tetragonal iron germanium sulfide (#121) was studied in PET-OMat-S (machine-learned potential), where its volume per atom equals 21.1 Å3/atom.
monoclinic Al2NaKPo3Te (#5) was studied in r2SCAN, where its volume per atom equals 33.0 Å3/atom.
Within HSE06, ceria (CeO2) (+0.5% biaxial strain in the (111) plane) is found to have a volume per atom of 13.1 Å3/atom. In the lab, unstrained CeO2 (Fm-3m) shows a volume of 13.20 Å³/atom (diffraction).
Within SevenNet-l3i5 (machine-learned potential), orthorhombic NiRhIrZr (#47) is found to have a volume per atom of 15.2 Å3/atom.